Calculated properties

AM05 gives monoclinic ZrO2 (+1.5% equibiaxial strain in (001)) an electron band mass of 1.61 m0.
DFT (LDA) gives a freestanding sheet of SnBiInTe4 (biaxially strained in plane by -0.75%) (remark: doubtful: the gap is so narrow that the bands may be inverted) an electron band mass of 0.24 m0.
DFT-PBE predicts that Ba2HgB2O6 (R-3m) has an electron band mass of 0.39 m0.
DFT-PBEsol predicts that MgAl2ZrO6 (Pmma) (67% unlike-species pairs, Pmma ordering) (remark: doubtful) has an electron band mass of 1.15 m0.
DFT-PBE predicts that Ga3ScO6 (Cm) (at 4 GPa) has an electron band mass of 0.29 m0.
DFT-r2SCAN predicts that MgCd2ZnTe4 (P3m1) has an electron band mass of 0.13 m0.
Measurements on unstrained CdGa2Se4 (I-4) find an electron mass of 0.14 m_e (single crystal, 13 K, analysis of measured exciton spectra). GLLB-SC gives defect chalcopyrite CdGa2Se4 (+2% equibiaxial strain in (110)) an electron band mass of 0.17 m0.
DFT-r2SCAN predicts that ScInO3 (C2/m) has an electron band mass of 0.44 m0.
DFT-r2SCAN predicts that YLuSi2O7 (C2) has an electron band mass of 0.51 m0.
DFT-PBEsol gives Ti2ZrSnO8 (I-4) (ε_[001] = -2.4%, uniaxial) (remark: doubtful) an electron band mass of 3.33 m0.
DFT (LDA) gives AlInO3 (R3c) an electron band mass of 0.29 m0.
DFT-r2SCAN predicts that fluorite HfO2 (under 9 GPa pressure) has an electron band mass of 0.83 m0.